Calculated properties

| Formula | Symmetry | System | Method | Remark | Result | expt. |
|---|---|---|---|---|---|---|
| TaSi4C5 | P3m1 | - | r²SCAN+SOC | - | density of states within about 0.2 eV of the Fermi level 0.251 states/eV per atom | - |
| MgSn2Se2Te | P3m1, no. 156 | - | r2SCAN | - | density of states within about 0.2 eV of the Fermi level 0.014 states/eV per atom | - |
| Ag2HgGeSe4 | I-42m, no. 121 | on the lattice of K2HgGeSe4 | AM05 | - | density of states within about 0.2 eV of the Fermi level 0.260 states/eV per atom | - |
| Pt4Ag | I4/m, no. 87 | - | PBEsol | - | density of states within about 0.2 eV of the Fermi level 1.330 states/eV per atom | - |
| SrCaMg4In2Sn2 | Amm2, no. 38 | - | HSE06 | - | density of states within about 0.2 eV of the Fermi level 0.226 states/eV per atom | - |
| Ra2LaMoO6 | Fm-3m, no. 225 | -1.5% biaxial strain in the (001) plane | r2SCAN | - | density of states within about 0.2 eV of the Fermi level 0.403 states/eV per atom; energy relative to the unstrained cell 6.891 meV/atom; mean in-plane stress, positive in tension -4.642 GPa | - |
| Rh2AgCu3 | P4/mmm, no. 123 | on the lattice of Rh2AgZn3 | HSE06 | - | density of states within about 0.2 eV of the Fermi level 0.321 states/eV per atom; spin polarisation near the Fermi level -47.56 %; largest spin moment on one atom 0.941 μB | - |
| GaAlNAs | P3m1 | - | HSE06 | - | density of states within about 0.2 eV of the Fermi level 0.093 states/eV per atom | - |
| Ta3Nb5Pt2 | Amm2, no. 38 | +3.6% shear strain between [010] and [100] | PBEsol | - | density of states within about 0.2 eV of the Fermi level 1.060 states/eV per atom; energy relative to the unstrained cell 4.915 meV/atom; shear stress 2.768 GPa | - |
| ZrAg2 | I4/mmm, no. 139 | on the lattice of YAg2 | LDA (VWN) | - | density of states within about 0.2 eV of the Fermi level 0.643 states/eV per atom; mean Fermi velocity 2.147 10⁵ m/s | - |
| Fe3Ge | Fm-3m | - | N12 | - | density of states within about 0.2 eV of the Fermi level 0.790 states/eV per atom; mean Fermi velocity 2.483 10⁵ m/s; spin polarisation near the Fermi level -24.03 %; largest spin moment on one atom 2.434 μB | Fe3Ge (Pm-3m): ordered moment = 2.2 μB (for Fe, by magnetisation measurements) |
| Mn2CoGe | F-43m, no. 216 | -1.5% uniaxial strain along [001] | r2SCAN | - | density of states within about 0.2 eV of the Fermi level 0.451 states/eV per atom; mean Fermi velocity 4.262 10⁵ m/s; spin polarisation near the Fermi level -17.54 %; largest spin moment on one atom 3.839 μB; energy relative to the unstrained cell 0.164 meV/atom; uniaxial stress, positive in tension -0.145 GPa | - |
| Ba2MnZn2As2O2 | I4/mmm, no. 139 | -1% biaxial strain in the (001) plane | HSE06 | - | density of states within about 0.2 eV of the Fermi level 0.032 states/eV per atom; spin polarisation near the Fermi level 52.52 %; largest spin moment on one atom 4.282 μB; energy relative to the unstrained cell 2.127 meV/atom; mean in-plane stress, positive in tension -1.770 GPa | - |
| Mo2Si | P4/nmm | - | BEEF-vdW | - | density of states within about 0.2 eV of the Fermi level 0.776 states/eV per atom | - |
| HfZrSi | P4/nmm, no. 129 | on the lattice of HfTiSi | AM05 | - | density of states within about 0.2 eV of the Fermi level 0.437 states/eV per atom | - |
| Pd2InGa | P4/mmm | - | HSE06 | - | density of states within about 0.2 eV of the Fermi level 0.304 states/eV per atom; mean Fermi velocity 9.329 10⁵ m/s; shear modulus (Hill average) 39.36 GPa; Young's modulus (Hill average) 107.7 GPa; elastic constant C11 173.8 GPa; elastic constant C12 120.4 GPa | - |
| Sn3Ge4C | P3m1, no. 156 | +2% uniaxial strain along [0001], other dimensions held | HSE06 | doubtful | density of states within about 0.2 eV of the Fermi level 0.098 states/eV per atom | - |
| Hf2ZrNbN4 | P3m1 | - | HSE06 | - | density of states within about 0.2 eV of the Fermi level 0.294 states/eV per atom | - |
| ZrVNb2N4 | Pmm2, no. 25 | - | HSE06 | - | density of states within about 0.2 eV of the Fermi level 0.353 states/eV per atom | - |
| BaRu2C2 | I4/mmm, no. 139 | on the lattice of BaFe2C2 | LAK | - | density of states within about 0.2 eV of the Fermi level 0.665 states/eV per atom | - |
| CaCrMnP2 | I-4m2, no. 119 | - | r²SCAN+SOC | - | density of states within about 0.2 eV of the Fermi level 0.461 states/eV per atom; largest spin moment on one atom 2.176 μB; largest orbital moment on one atom, in size 0.019 μB | - |
| CaIrRuGe2 | I-4m2, no. 119 | - | LDA | - | density of states within about 0.2 eV of the Fermi level 0.485 states/eV per atom | - |
| Y4AuZn | P4/mmm, no. 123 | - | HSE06 | - | density of states within about 0.2 eV of the Fermi level 0.789 states/eV per atom; shear modulus (Hill average) 35.64 GPa; Young's modulus (Hill average) 88.26 GPa; elastic constant C11 105.5 GPa; elastic constant C12 31.47 GPa; elastic constant C13 35.81 GPa | - |
| CoGe | Pnma | -3% biaxial strain in the (010) plane | MS-B86bl | - | density of states within about 0.2 eV of the Fermi level 0.755 states/eV per atom | - |